Calculated properties

## MgZn3O4 (P3m1)
vdW-DF results
calculated smallest valence-to-conduction band gap at the same k-point: 1.666 eV
experiment: Mg0.25Zn0.75O (alloy, wurtzite, P63mc): band gap = 3.8 eV (film, 300 K, optical absorption)